First-principles data

Formula & Space group & System & observed & Method & Remark & Result \\
\hline
hexagonal CaPtGa & P63/mmc & - & - & DFT-r2SCAN & - & resistivity times mean free path, ρλ (along c) 14.73 10⁻¹⁶ Ω m² \\
Ca4MnFeN4 & Cm & - & - & SOGGA & not the ground state & energy of formation -0.8 eV/atom \\
orthorhombic BSe & Fmm2 & - & - & DFT (LDA) & - & volume 16 Å³/atom \\
Ti2Ir2RhPt3 & Fmmm & - & - & WC & doubtful: it includes the strain energy of another functional's geometry & energy of mixing from TiIrPt2 and TiIrRh2 in the P4/mmm structure -20.32 meV/atom \\
2H-WTe2 & P63/mmc & - & WTe2 (6-layer polytype, Pmn21): band gap = 0.03 eV (film, doped, 2 layers, 10 K, ARPES) & DFT-HSE06 & - & calculated band gap 1.3 eV \\
rhombohedral SrBi2ZrO6 & R3 & under 4 GPa & - & DFT-r2SCAN & without LO-TO splitting & top optical phonon 634 cm-1 \\
orthorhombic GaTe & Fmm2 & cell parameters taken from AlTe & - & r2SCAN+D3(BJ) & - & mean distance to the nearest neighbour 2.550 Å; mean distance from the Ga site to its 4 nearest neighbours 2.610 Å \\
hexagonal WCo5 & P-62m & - & - & PET-OMat-S (machine-learned potential) & without LO-TO splitting & top optical phonon 265 cm-1 \\
orthorhombic TaNb2V2Mo & Cmmm & - & - & DFT-HSE06 & - & density of states within about 0.2 eV of the Fermi level 0.920 states/eV per atom \\
monoclinic Fe2CoMn3 & P2/m & - & - & PBEsol+DMFT & not the ground state & calculated band gap 0.0 eV \\
trigonal Hf2ZrS3Se3 & P3m1 & under 2 GPa & - & MACE-MPA-0+D3(BJ) (machine-learned potential) & without LO-TO splitting & top optical phonon 329 cm-1 \\
hexagonal ZrHfN2 & P-6m2 & cell parameters taken from ZrMoN2 & - & DFT-r2SCAN & - & density of states within about 0.2 eV of the Fermi level 0.298 states/eV per atom; mean Fermi velocity 5.167 10⁵ m/s \\
hexagonal Zr3PtAl3Ge2 & P-62m & - & - & DFT-PBEsol & - & bulk modulus 135 GPa \\
rhombohedral MgAgBr3 & R-3 & cell parameters taken from MgAgCl3 & - & DFT-r2SCAN & - & mean distance to the nearest neighbour 2.537 Å; mean distance from the Br site to its 3 nearest neighbours 2.563 Å \\
tetragonal ScAgTe2 & P-421m & - & - & TM & - & energy of formation -0.8 eV/atom \\
V3Mo5 & Im-3m & - & - & DFT-r2SCAN & - & lattice constant a 6.166 Å; density 8.961 g/cm³; mean distance to the nearest neighbour 2.670 Å \\
orthorhombic HfTiSi & Fmmm & - & - & DFT (LDA) & - & calculated band gap 0.0 eV \\
orthorhombic W2Ru5Ir & Amm2 & - & - & DFT-r2SCAN & - & phonon-limited resistivity at 300 K 20 μΩ cm \\
orthorhombic NaK2TlBr4 & Cmmm & - & - & DFT-HSE06 & doubtful: it includes the strain energy of another functional's geometry & energy of mixing from NaTl3Br4 and NaK3Br4 in the Cmmm structure -4.105 meV/atom \\
orthorhombic TiSiO4 & Cmmm & +1.5% [010]/[001] shear strain & - & DFT-PBEsol & - & energy relative to the unstrained cell 0.787 meV/atom; shear stress 1.843 GPa \\
Sr2IrCuC & P4/mmm & - & - & DFT (LDA) & - & calculated band gap 0.0 eV \\
AlCdInO4 & R3m & - & - & DFT-HSE06 & - & calculated smallest direct gap 2.663 eV \\
cubic NbNiCo4 & F-43m & - & - & PET-OMat-S (machine-learned potential) & without LO-TO splitting & top optical phonon 378 cm-1 \\
orthorhombic BeZnSe2 & Pna21 & under 1.5 GPa & - & DFT-PBEsol & - & static permittivity 9 \\
tetragonal LaNi2P2 & I4/mmm & -1% (001) biaxial strain & - & AM05 & - & density of states within about 0.2 eV of the Fermi level 0.357 states/eV per atom; energy relative to the unstrained cell 2.395 meV/atom; mean in-plane stress, positive in tension -2.624 GPa \\
cubic SrCaAuSb & F-43m & [100] axis strained by +1.5%, remaining dimensions unchanged & - & evGW0@r2SCAN & - & calculated smallest direct gap 0.789 eV \\
fcc Au & - & -1.5% (111) biaxial strain & - & DFT (LDA) & - & resistivity times mean free path, ρλ (in the basal plane) 8.152 10⁻¹⁶ Ω m²; resistivity times mean free path, ρλ (along c) 8.376 10⁻¹⁶ Ω m²; mean in-plane stress, positive in tension -3.288 GPa \\
MnFeSi8 & Cmmm & - & - & DFT-HSE06 & doubtful & largest spin moment on one atom 0.991 μB \\
monoclinic Mg4Ag5PdSn2 & Cm & - & - & DFT-PBEsol & - & mean distance from Pd to its 8 nearest neighbours 2.808 Å; mean distance from Ag to its 8 nearest neighbours 2.874 Å \\
SnSi5 & C2/m & - & - & GFN1-xTB (tight binding) & - & bulk modulus 82 GPa \\
orthorhombic PtSi & - & (100)-plane biaxial strain: +3%, cell clamped out of plane & - & DFT-PBEsol & - & density of states within about 0.2 eV of the Fermi level 0.260 states/eV per atom; energy relative to the unstrained cell 34.36 meV/atom; mean in-plane stress, positive in tension 11.24 GPa \\
monoclinic Cd3HgZn2TeSe5 & Cm & - & - & HSEsol & - & mean electron mass 0.09 m_e \\